Simulation summary

Calculations on MgTl2SiSe4 (I-42m) (+2% biaxial strain in the (001) plane, other dimensions held) with DFT-PBEsol (remark: without LO-TO splitting) yield a highest zone-center phonon of 402 cm-1. With DFT-PBEsol, we obtain for Mg1 Sc1 Ta1 (#156) a resistivity at 300 K of 63.3 μΩ cm. Calculations on Cl1 I1 K1 (#1) with DFT-PBEsol yield a volume of 39.4 Å³/atom. Calculations on ordered Cd₀.₂Zn₀.₈Se (#160) (-2.25% (0001) biaxial strain) with DFT (r2SCAN) yield a volume of 23.2 Å³/atom. With DFT-PBEsol, we obtain for ordered Cd₀.₂₅Zn₀.₇₅S₀.₇₅Se₀.₂₅ (#25) a transverse speed of sound in a polycrystal of 2.402 km/s and an elastic Debye temperature of 289.1 K. Calculations on Mo1 Nb1 Si4 (#123) with DFT (LDA) yield a density of states within about 0.2 eV of the Fermi level of 0.238 states/eV per atom. Calculations on Ag2 S2 Si1 Te1 (#44) with DFT (LDA) (remark: doubtful: it includes the strain energy of another functional's geometry) yield a formation energy of -0.26 eV/atom. With DFT (LDA), we obtain for Mg5S4Te (I-4) (remark: doubtful) a hole mass (harmonic mean over directions) of 0.714 m_e. With DFT-PBEsol, we obtain for Ba2 Mg1 O6 Se1 (#225) (remark: doubtful) a static dielectric constant of 16.2. With DFT-PBEsol, we obtain for Nb1 Ru1 Ti1 (#107) a formation energy of -0.42 eV/atom. With DFT-PBEsol, we obtain for TaTiGe2Si2 (Amm2) a bulk modulus of 155 GPa. With DFT-PBEsol, we obtain for Al6 Co1 Cu5 (#12) (remark: doubtful: the cell and its end members may not have kept one structure) an energy of mixing from CoAl and CuAl in the Pm-3m structure of -36.16 meV/atom. Calculations on Ga1 Ni1 Ta1 (#216) (-1% (001) biaxial strain) with DFT (LDA) yield a theoretical smallest direct gap of 0.163 eV. When BaTiO3 (Pm-3m) is measured, the volume is 12.87 Å³/atom (diffraction). With N12, we obtain for cubic BaTiO3 (Pm-3m) a volume of 12.5 Å³/atom. Calculations on Al1 Mg1 Sc1 (#74) with HISS yield a density of states within about 0.2 eV of the Fermi level of 0.579 states/eV per atom, a shear modulus (Hill average) of 50.10 GPa, a Young's modulus (Hill average) of 121.0 GPa, a Poisson's ratio (Hill average) of 0.208, a longitudinal speed of sound in a polycrystal of 7.201 km/s and a transverse speed of sound in a polycrystal of 4.373 km/s. Calculations on As1 Be1 Ge1 P1 (#9) with DFT (r2SCAN) yield a hole mass (harmonic mean over directions) of 0.231 m_e. With DFT (r2SCAN), we obtain for ordered Sn₀.₈₇₅Si₀.₁₂₅ (#160) (-0.75% (112̄0) biaxial strain) a volume of 32.9 Å³/atom. With HSEsol, we obtain for Ag1 Cu1 Sc1 Si1 (#216) a volume of 15.3 Å³/atom. Calculations on ordered Cd₀.₂₅Hg₀.₃₇₅Zn₀.₃₇₅Se (#156) (at the lattice parameters of Cd₂Hg₃Zn₃S₈) with B1WC yield a theoretical band gap of 0.91 eV. With DFT (r2SCAN), we obtain for strontium digallide (#191) (at the lattice parameters of LaGa₂) a resistivity at 300 K of 33.7 μΩ cm. Calculations on Ta3VRh4 (I4/mmm) with MS1 yield a volume of 15.0 Å³/atom. With DFT-PBEsol, we obtain for Rb4I3BrF4 (Amm2) (+1% uniaxial strain along [001]) (remark: without LO-TO splitting) a highest zone-center phonon of 267 cm-1. With hybrid DFT (HSE06), we obtain for CdAl4P4Se (R3m) a theoretical smallest direct gap of 3.115 eV. Calculations on As1 Hf1 Nb1 P1 (#186) (at the lattice parameters of HfZrAsP) with DFT (LDA) yield a density of states within about 0.2 eV of the Fermi level of 0.491 states/eV per atom.